orthorhombic KAu2Bi in Pmmn, #59 by r²SCAN => atomic volume 30 Å³/atom
CsCl-type HfCo, NM calculation by r²SCAN => atomic volume 15 Å³/atom; vs observed: HfCo (Pm-3m): volume 15.84 Å³/atom (diffraction)
monoclinic PbBi2S4 in C2/m, #12 by HSE => computed energy gap 1.6 eV
BaPbMgF6 in I4mm by HSE => E_form -3.4 eV per atom
tetragonal RbNa2FeO2 in I4/mmm, #139 by r²SCAN => E_form -1.3 eV per atom
Cs2TiF6 in P-3m1 by HSE => atomic volume 19 Å³/atom; vs observed: volume 18.59 Å³/atom (295 K, diffraction)
Mn3Ir2Au in P4/mmm by r²SCAN => maximum on-site magnetic moment 3.82 μB, magnetization 0.00 T, abs((N_↑ − N_↓)/(N_↑ + N_↓)) at EF 0.0 %, energetic preference for ferromagnetism over the lowest-lying alternative ordering -216.8 meV per magnetic atom
trigonal lead metastannate in P-31c, #163 by r²SCAN => atomic volume 17 Å³/atom; vs observed: PbSnO3 (Fd-3m): volume 15.39 Å³/atom (diffraction)
tetragonal HoPd2Si2 in I4/mmm, #139 by r²SCAN => atomic volume 17 Å³/atom; vs observed: volume 17.34 Å³/atom (diffraction)
triclinic Be2GaBS5 in P1, #1 by a learned potential, on a structure that the potential relaxed and DFT didn't => volume of the MLFF-optimized structure without DFT optimization 15.94 Å³/atom, ΔEf with both energy and relaxation from an ML potential instead of DFT -0.936 eV per atom, MLIP energy above competing phases (MLIP-relaxed structure, no DFT relaxation) 41 meV per atom
cubic iron(III) fluoride in Im-3, #204 by PBE+U => density 3.25 g cm⁻³; vs observed: FeF3 (hexagonal): density 3.52 g/cm³
MgCd(BF4)F3 in P-3 by r2SCAN+rVV10 => atomic volume 13 Å³/atom